Task: estimate the PBE+rVV10L result for Ca2CuFeO4 (P4/mmm) (+2.4% biaxial strain in the (001) plane).
Answer: calculated E_g 0.00 eV

Task: estimate the GW (G₀W₀@PBE) result for cubic CsPbBr3 (Pm-3m) (at 0.5 GPa).
Answer: calculated E_g 2.62 eV

Q: What does HSE06@PBE give for lithium phosphide (Li₂P₃) (C2/m, No. 12)?
A: The calculated E_g is 1.46 eV.

Q: What does PBE+D3(BJ) give for Cs2AgBiIBr5 (I4mm) (at 6 GPa)?
A: The calculated E_g is 0.77 eV.

Q: What does r²SCAN give for SnSiO₄ (F4̄3m, No. 216)?
A: The calculated E_g is 3.51 eV.

Q: What does PBE give for Mo3Fe3Ge2 (Pmmm) (-3% uniaxial strain along [100])?
A: The calculated E_g is 0.00 eV.

Q: What does PBEsol give for intermetallic CoPd₂Au₂Cu (Pm, No. 6) (biaxially strained by -1% in the (001) plane)?
A: The calculated E_g is 0.00 eV.

Task: estimate the PBEsol result for intermetallic RuCoNi (Cm, No. 8) (biaxially strained by +2.4% in the (100) plane).
Answer: calculated E_g 0.00 eV

Q: What does r²SCAN give for cesium tantalum niobium oxide (Cs₂TaNbO₆) (Pmm2, No. 25) (biaxially strained by -3.6% in the (001) plane)?
A: The calculated E_g is 2.39 eV.

Q: What does PBE give for tantalum vanadium nitride (TaVN₂) (Pmm2, No. 25) (uniaxial strain ∥ [100]: -2%)?
A: The calculated E_g is 0.00 eV.

Q: What does rVV10 give for GeBi₂Sb₂S₇ (P3m1, No. 156)?
A: The calculated E_g is 0.47 eV.

Task: estimate the LDA result for intermetallic Ru₂Co₂Cu₃Al₇ (P4mm, No. 99).
Answer: calculated E_g 0.00 eV

Q: What does GW (G₀W₀@PBEsol) give for aluminum chloride (AlCl₃) (C2/m, No. 12) (biaxially strained by +1.5% in the (001) plane)?
A: The calculated E_g is 7.70 eV.

Experiment gives unstrained ZnSe (F-43m) a band gap of 2.82 eV.
Q: What does GW (G₀W₀@PBEsol) give for zinc selenide (ZnSe) (under biaxial strain of +1% in the (001) plane, other dimensions fixed)?
A: The calculated E_g is 1.94 eV.

In the lab, CuGaSe2 (I-42d) shows a band gap of 1.67 eV (chalcopyrite, direct).
Q: What does HSE06 give for chalcopyrite CuGaSe₂ (I4̄2d, No. 122)?
A: The calculated E_g is 1.15 eV.

Task: estimate the HSEsol result for Si3Sb4 (Fd-3m).
Answer: calculated E_g 0.00 eV

Q: What does PBE0@PBE give for Hf₃N₂O₃ (Cmcm, No. 63)?
A: The calculated E_g is 5.37 eV.

Experimentally, unstrained BaTiO3 (tetragonal, P4mm) has a band gap of 3.3 eV.
Q: What does PBE+SOC give for tetragonal perovskite BaTiO₃ (+5.4% [110]/[001] shear strain) (remark: doubtful: the cells may differ in a second way, such as a distortion that only some of them made, so their differences needn't come from the stated change)?
A: The calculated E_g is 2.15 eV.

As measured, BiBr0.5I0.5 (alloy, C2/m) has a band gap of 0.1 eV (77 K, laser ARPES on cleaved).
Task: estimate the PBE+D3(BJ) result for Bi2IBr (Cm) (+1.5% shear strain between [100] and [010]).
Answer: calculated E_g 0.40 eV

Task: estimate the PBEsol result for intermetallic Ag₃Cd₃Sn₂ (Pmm2, No. 25) (+0.75% [001]/[100] shear strain).
Answer: calculated E_g 0.00 eV

Q: What does PBE give for intermetallic YFe₃ (R3̄m, No. 166) (biaxially strained by -1.6% in the (0001) plane)?
A: The calculated E_g is 0.00 eV.

Task: estimate the AM05 result for a 2D sheet of hafnium zirconium sulfide (HfZr₃S₈).
Answer: calculated E_g 1.02 eV

Task: estimate the PBEsol result for LiAsF₆ (R3̄, No. 148) (biaxially strained by +0.8% in the (0001) plane).
Answer: calculated E_g 5.00 eV

Q: What does HSE06@PBE give for orthorhombic KNbO₃ (under biaxial strain of +2% in the (100) plane, other dimensions fixed)?
A: The calculated E_g is 4.05 eV.

When WMoS4 (alloy, P63/mmc) at ambient pressure is measured, the band gap is 1.4 eV (photoluminescence at ambient conditions).
Q: What does r²SCAN+D3(BJ) give for tungsten molybdenum sulfide (WMoS₄) (P6̄m2, No. 187) (at 1.5 GPa)?
A: The calculated E_g is 0.80 eV.

In experiments on Ni3P2O8 (P21/c) at ambient pressure, the band gap is 4.74 eV (powder, diffuse reflectance).
Q: What does HSE06 give for sarcopside-type Ni₃P₂O₈ (at 3 GPa)?
A: The calculated E_g is 4.95 eV.

Experiment gives SnSeS (alloy, P-3m1) a band gap of 1.59 eV (nanostructure, diffuse reflectance).
Q: What does HSEsol give for SnSeS (P1, No. 1) (biaxially strained by -0.5% in the (001) plane)?
A: The calculated E_g is 1.40 eV.

Q: What does r²SCAN+rVV10 give for gallium vanadium arsenide (Ga₃V₃As₈) (P6̄, No. 174)?
A: The calculated E_g is 0.00 eV.

Task: estimate the PBE0@PBE result for cubic SrZrO3 (Pm-3m) (at 7.5 GPa).
Answer: calculated E_g 5.98 eV

Q: What does r²SCAN give for ScAlN2 (P4/mmm)?
A: The calculated E_g is 1.18 eV.

Task: estimate the B3PW91 result for Al4Te2SeS (P3m1) (+3% biaxial strain in the (0001) plane).
Answer: calculated E_g 1.79 eV

Q: What does LDA give for AlB₅Sb₆ (P6̄2m, No. 189)?
A: The calculated E_g is 0.00 eV.